With PBEsol, we obtain for monoclinic TeO2 (space group No. 5) (biaxially strained by +3% in the (100) plane) (remark: doubtful: it relaxed to a cell whose proportions differ from the given one's by over 8%) a cell volume per atom of 16 Å³ per atom. Measurements on unstrained TeO2 (P41212) find a volume of 14.70 Å³/atom (diffraction).
With r2SCAN+D3(BJ), we obtain for trigonal ZrNb3S8 (space group No. 164) a cell volume per atom of 20 Å³ per atom.
With PET-OMat-S (machine-learned potential), we obtain for cubic ZrPtCoAl (space group No. 216) (remark: not the ground state) a cell volume per atom of 16 Å³ per atom.
With PET-OMAD-S (machine-learned potential), we obtain for rhombohedral LaAgIn2 (space group No. 160) a cell volume per atom of 24 Å³ per atom.
Calculations on orthorhombic Pd3Cu2Ge (space group No. 65) with MACE-MPA-0 (machine-learned potential) yield a cell volume per atom of 14 Å³ per atom.
Calculations on TaNiAl (space group P-6m2) with LDA yield a cell volume per atom of 14 Å³ per atom.
With r2SCAN+rVV10, we obtain for rhombohedral Ni2Ag3 (space group No. 166) a cell volume per atom of 14 Å³ per atom.
Calculations on hexagonal Al2NiSi (space group No. 194) with r2SCAN+rVV10 yield a cell volume per atom of 14 Å³ per atom.